CrAs2O7 in P1 was studied in r2SCANh, where its ΔHf equals -1.46 eV/atom.
Sr2CaBr6 in Pnnm was studied in r²SCAN, where its r2SCAN high-frequency relative permittivity equals 2.92.
Within r²SCAN, GePN3 in Cc is found to have a volume of 12.0 Å³/atom.
Cs2CuMnF6 in I4/mmm was studied in r2SCAN+U, where its magnetic moment per atom equals 0.60 μ_B/atom.
Within PBE, TiVCSe in P-3m1, trigonal is found to have a bulk modulus K of 168 GPa.
CsMnF₄ in I4/mcm, tetragonal was studied in PBE, where its ΔHf equals -2.60 eV/atom.
NaMnF₃ in Pnma, orthorhombic was studied in PBE, where its volume equals 13.2 Å³/atom. In the lab, NaMnF3 (Pnma) shows a volume of 12.76 Å³/atom (diffraction).
Tl2Ca2Se3 in R-3m was studied in PBE, where its volume equals 30.5 Å³/atom.
Nd₂Th₂Si₃S in P4/mmm, tetragonal was studied in r2SCAN+rVV10, where its ΔHf equals -1.15 eV/atom.
Within DD-RSH-CAM with spin-orbit coupling, K2BaSrAs2 in P-6m2 is found to have a calculated DD-RSH-CAM direct–fundamental gap difference Eg,dir − Eg of 0.00 eV.
MgIn2S4 in Imma (gap: G0W0, wavelength: 450, thickness: 500) was studied in an independent-particle absorption spectrum (r2SCAN, shifted to G0W0's gap), where its calculated energy of the absorption threshold above the fundamental gap equals 0.18 eV, its real refractive index (450 nm) equals 2.70 and its birefringence at 450 nm equals 0.084.
Within r2SCAN+U, NiTi₂O₅ in Cmc2₁, orthorhombic is found to have a mass per unit volume of 4.29 g/cm³ and a signed distance to the hull of all other phases (positive above) of 44 meV/atom.
KNiFeF₆ in R-3m, rhombohedral was studied in r2SCAN+U, where its maximum local magnetic moment equals 4.04 μB, its saturation magnetization equals 0.00 T and its FM stabilisation energy against the most favourable competing order equals -106 meV per magnetic atom.
Within PBE, Sc₅Be₃B₁₂ in P-6m2, hexagonal is found to have a bulk modulus K of 184 GPa.
RbAu in Pm-3m, cubic was studied in PBE, where its mass per unit volume equals 6.35 g/cm³, its signed distance to the hull of all other phases (positive above) equals -13 meV/atom and its E_coh per atom equals 2.18 eV/atom. When RbAu (Pm-3m) is measured, the density is 6.78 g/cm³ (CsCl type).
Within r2SCAN+U+rVV10, MnH₃P₂O₈ in P-1, triclinic is found to have a ΔHf of -1.90 eV/atom.
KSi₃AsSe₅ in P1, triclinic was studied in r²SCAN, where its signed distance to the hull of all other phases (positive above) equals 53 meV/atom and its E_coh per atom equals 3.63 eV/atom.
Within AFQMC on cohesion (with the RPA's size correction), cubic perovskite AgZnF₃ is found to have an AFQMC cohesive energy of 3.36 eV/atom and a proportion of the cohesion energy arising from correlation effects of 30 %.
Within r²SCAN, Hf₅Sn₄ in P6₃/mcm, hexagonal is found to have a calculated band gap of 0.00 eV.
Within HSE06, Pb₂Cl₃F in Cmmm, orthorhombic is found to have a calculated band gap of 4.45 eV.
CsInCl₃ in Fm-3m, cubic was studied in r2SCAN+rVV10, where its ΔHf equals -1.78 eV/atom.
Ti₃S₂Br₆ in P-3m1, trigonal was studied in r2SCAN+rVV10, where its ΔHf equals -1.44 eV/atom.
Within r2SCAN+U, MnTi2O4 in Cmcm is found to have a maximum local magnetic moment of 4.26 μB, a saturation magnetization of 0.00 T and a FM stabilisation energy against the most favourable competing order of -35 meV per magnetic atom.
FeP₂O₆ in I4₁22, tetragonal was studied in r2SCAN+U, where its ΔHf equals -2.21 eV/atom.